1. CuPt₇ (Fm-3m, cubic), +0.5% uniaxial strain along [110]: PBEsol cell volume per atom 14.7 Å3/atom [lab value: unstrained CuPt7 (Fm-3m): volume = 14.77 Å³/atom (diffraction)]
2. Co3CdN (Pm-3m), no spin: PBE (remark: doubtful: it includes the strain energy of another functional's geometry) energy relative to the ferromagnetically initialized state 67.67 meV per Co atom
3. HfSnS₄ (P3m1, trigonal): PET-OMat-S+D3(BJ) (machine-learned potential) cell volume per atom 22.2 Å3/atom
4. LiAu₂ (P6/mmm, hexagonal): PBEsol (remark: doubtful) cell volume per atom 17.0 Å3/atom
5. SiPI (P3m1): rev-vdW-DF2 ρ 4.289 g/cm3, average nearest-neighbor distance 2.544 Å, unit-cell edge length a 3.611 Å, unit-cell edge length c 6.376 Å, ⟨dNN⟩ (P site, 3-fold coordination) 2.322 Å
6. CsPbSnBr₅ (Fmmm, orthorhombic): LDA polycrystalline transverse sound velocity 1.478 km s⁻¹, Debye temperature (elastic) 155.7 K
7. CsCl-type ScAl, +3% biaxial strain in the (111) plane: PBEsol cell volume per atom 19.8 Å3/atom
8. NbCoSi₂ (Pmmm, orthorhombic), on the lattice of HfCoSi2: r2SCAN density of electronic states g(E) within roughly 0.2 eV on either side of the Fermi level 0.612 states/eV per atom, average Fermi velocity 3.849 10⁵ m/s, spin polarization ratio near the Fermi energy -18.91 %, largest atomic spin magnetic moment 1.156 μ_B
9. ScIn₂AlO₆ (P-6m2, hexagonal), on the lattice of ScGa2AlO6: PBE computed Eg^dir 3.184 eV
10. IrCo (R-3m, rhombohedral), -2.4% biaxial strain in the (11-20) plane, other dimensions held: PBEsol total magnetic moment per atom 0.00 μB/atom
11. CsCl-type LuHg: MACE-MPA-0 (machine-learned potential) cell volume per atom 24.2 Å3/atom [lab value: volume = 23.46 Å³/atom (diffraction)]
12. MnRu2Co (P3m1): PET-OMat-S (machine-learned potential) incompressibility 254 GPa
13. rock salt boron nitride: LDA cell volume per atom 5.2 Å3/atom [lab value: BN (F-43m): volume = 5.91 Å³/atom (diffraction)]
14. Li2SnWSe6 (R3): PBEsol (remark: doubtful: the gap is so narrow that the bands may be crossed or inverted) computed band-gap energy 0.11 eV
15. half-Heusler ScAuSn (F-43m), +3% uniaxial strain along [001]: r2SCAN computed band-gap energy 0.15 eV
16. ordered W₀.₅Mo₀.₅S₂, atomically thin sheet, -2% uniaxial strain along a shortest lattice vector: HSE06@PBE EA 3.53 eV
17. Hf₅CuSn₃ (P6₃/mcm, hexagonal): PBE density of electronic states g(E) within roughly 0.4 eV on either side of the Fermi level 0.702 states/eV per atom
18. Mg3ZnO4 (Cmmm), -0.8% uniaxial strain along [010]: LAK electron band mass 0.33 m₀
19. ceria (ceric oxide): PBE unit-cell edge length a 5.470 Å, ρ 6.984 g/cm3, average nearest-neighbor distance 2.369 Å, min. O–1NN distance 2.369 Å, first-shell O bond distance (max.) 2.369 Å [lab value: a = 5.411 Å (fluorite, powder, after six TPR/OSC redox cycles, XRD), density = 7.13 g/cm³ (cubic, polycrystal, 294 K)]
20. Ag₅In₄Sn (Cm, monoclinic), +2% biaxial strain in the (010) plane, other dimensions held: PBEsol density of electronic states g(E) within roughly 0.2 eV on either side of the Fermi level 0.343 states/eV per atom, ⟨σ∥⟩ (tension positive) 2.664 GPa
21. AsScSeTe₂ (R3m, rhombohedral): LDA formation energy per atom -0.77 eV per atom
22. Co₂AgCu₂ (R-3m, rhombohedral), -1.2% biaxial strain in the (0001) plane: PW91 total magnetic moment per atom 0.67 μB/atom
23. GeBi2Te4, sheet, -1.6% biaxial strain in its plane: PBEsol E_strained − E_unstrained 3.967 meV per atom, avg. in-plane σ2D (tension > 0) -1.824 N/m
24. Re₂MoO₉ (P4/mmm, tetragonal), on the lattice of W2MoO9: r2SCAN density of electronic states g(E) within roughly 0.4 eV on either side of the Fermi level 0.176 states/eV per atom
25. TaSiC₂ (P3m1, trigonal): PET-OMat-S (machine-learned potential) elastic stiffness constant C44 29.14 GPa, ν (Hill average) 0.346, polycrystalline P-wave velocity 6.021 km s⁻¹, polycrystalline transverse sound velocity 2.919 km s⁻¹, Debye temperature (elastic) 421.9 K
26. fcc platinum: revTPSS incompressibility 291 GPa [lab value: bulk modulus = 276 GPa (fcc, 298 K, annealed)]
27. V₈CrAu₂Al (Pmmm, orthorhombic): PBE unit-cell edge length a 4.829 Å, unit cell dimension b 4.834 Å, unit-cell edge length c 14.49 Å
28. Ag₅FBr₄ (I4/mmm, tetragonal): PBEsol unit-cell edge length a 9.132 Å, unit-cell edge length c 5.426 Å, ρ 6.443 g/cm3, average nearest-neighbor distance 2.561 Å
29. HfTiN (Cmmm, orthorhombic): PET-OMat-S (machine-learned potential) cell volume per atom 13.9 Å3/atom
30. MnFe₂Ni₉ (Cmmm, orthorhombic), -1.5% biaxial strain in the (001) plane, other dimensions held: PET-OMat-S (machine-learned potential) E_strained − E_unstrained 5.921 meV per atom, ⟨σ∥⟩ (tension positive) -5.684 GPa
31. ordered Sn₀.₂₅Si₀.₇₅O₂ (C2/m, monoclinic), +1% biaxial strain in the (100) plane: rigid-ion Morse (force field) cell volume per atom 9.3 Å3/atom
32. H₄MnO₂Cl₂ (C2/m, monoclinic): PBEsol total magnetic moment per atom 0.56 μB/atom